We ran r²SCAN on Ag2MnSnSe4 (space group I-42m) and found that its volume is 27.1 Å³ per atom.
We ran SevenNet-0 (machine-learned potential) on BaRh$_{3}$B$_{2}$ (space group P6/mmm) (+2% biaxial strain in the (0001) plane, other dimensions held) (remark: without LO-TO splitting) and found that its highest zone-center phonon is 417 cm⁻¹.
When ScHfIrAg (space group F-43m) is calculated with HSE, the bulk modulus is 153 GPa.
We ran r²SCAN on Ca2AuN (space group R-3m) and found that its calculated smallest direct gap is 0.941 eV.
When ZrTi2Pd (space group P4/mmm) is calculated with LDA, the formation energy is -0.32 eV per atom.
When CdBi4Sb4Se (space group R3m) is calculated with HSE, the formation energy is -0.05 eV per atom.
Experiment gives Sb2Te (P-3m1) a highest zone-centre phonon of 162 cm⁻¹ (film, Raman at room temperature). When hexagonal Sb$_{2}$Te (space group P$\bar{3}$m1) (+1.6% uniaxial strain along [1-100], other dimensions held) is calculated with r2SCAN+D3(BJ) (remark: without LO-TO splitting), the highest zone-center phonon is 173 cm⁻¹.
When Li$_{2}$PbGeTe$_{2}$SSe (space group Cm) is calculated with HSE, the mean distance from S to its 3 nearest neighbours is 2.437 Å and the mean distance from Te to its 3 nearest neighbours is 2.705 Å.
When BaSrPb (space group F$\bar{4}$3m) is calculated with PET-OMAD-S (machine-learned potential), the bulk modulus is 19 GPa.
We ran r²SCAN on Zn$_{2}$SeTe (space group R$\bar{3}$m) and found that its density is 6.640 g/cm³, its mean distance to the nearest neighbour is 2.729 Å, its lattice constant a is 3.882 Å, its lattice constant c is 38.79 Å and its mean distance from the Zn site to its 6 nearest neighbours is 2.765 Å.
We ran SevenNet-l3i5 (machine-learned potential) on CoNiAgIr (space group Pmm2) (+0.5% uniaxial strain along [010]) and found that its lowest optical phonon at the zone centre (negative if imaginary) is 64.73 cm⁻¹.
We ran r²SCAN on PtCuPTe2 (space group Cmc21) and found that its density is 8.367 g/cm³, its mean distance to the nearest neighbour is 2.486 Å, its lattice constant a is 3.989 Å, its lattice constant b is 17.33 Å, its lattice constant c is 6.255 Å and its mean distance from the Te site to its 4 nearest neighbours is 2.582 Å.
When YCuS2 (space group R-3m) is calculated with r²SCAN (remark: without LO-TO splitting), the highest zone-center phonon is 422 cm⁻¹.
We ran HSE on Mo$_{2}$NiAl$_{3}$ (space group R$\bar{3}$m) and found that its volume is 13.6 Å³ per atom.
When antifluorite lithium telluride (space group Fm$\bar{3}$m) (-0.5% biaxial strain in the (001) plane) is calculated with PBEsol+D3(BJ), the calculated smallest direct gap is 3.366 eV.
When YTlSnI$_{6}$ (space group P312) is calculated with GGA-PBEsol, the calculated band gap is 2.53 eV.
When InAl$_{3}$Te$_{4}$ (space group P6$_{3}$mc) is calculated with LDA, the electron effective mass is 0.34 electron masses.
When SbNO (space group Cc) (-0.5% biaxial strain in the (001) plane) is calculated with r²SCAN, the longest distance from Sb to its first shell of neighbours is 1.942 Å and the strain normal to the (001) plane is 0.499 %.
We ran r²SCAN on PdCuIn$_{4}$ (space group P4/mmm) and found that its volume is 21.3 Å³ per atom.
When SrNiAuZn$_{2}$ (space group Cmcm) is calculated with HSE, the density of states within about 0.4 eV of the Fermi level is 0.404 states/eV per atom and the highest zone-centre vibration of the computed cell is 206.7 cm⁻¹.
When unstrained ZnSiP2 (I-42d) is measured, the density is 3.39 g/cm³ (X-ray). When unstrained ZnSiP2 (chalcopyrite, I-42d) is measured, a = 5.4, c = 10.441 Å (298 K). We ran r²SCAN on chalcopyrite zinc silicon phosphide (+1% biaxial strain in the (001) plane) and found that its lattice constant a is 5.427 Å, its lattice constant c is 10.36 Å, its density is 3.384 g/cm³, its mean distance to the nearest neighbour is 2.287 Å, its shortest distance from Zn to its first shell of neighbours is 2.374 Å and its longest distance from Zn to its first shell of neighbours is 2.374 Å.
We ran GGA-PBEsol on Al$_{4}$NP$_{2}$Sb (space group P$\bar{4}$m2) and found that its lowest optical phonon at the zone centre (negative if imaginary) is 58.04 cm⁻¹.
We ran LDA on In$_{3}$GaAl$_{2}$P$_{2}$As$_{4}$ (space group P1) and found that its electron effective mass is 0.06 electron masses.
When ScHfSbO$_{6}$ (space group P312) is calculated with GGA-PBEsol, the lowest optical phonon at the zone centre (negative if imaginary) is 65.03 cm⁻¹, the mean electronic relative permittivity is 4.663, the long-wavelength refractive index (mean over directions) is 2.159 and the birefringence (extraordinary less ordinary index) is -0.175.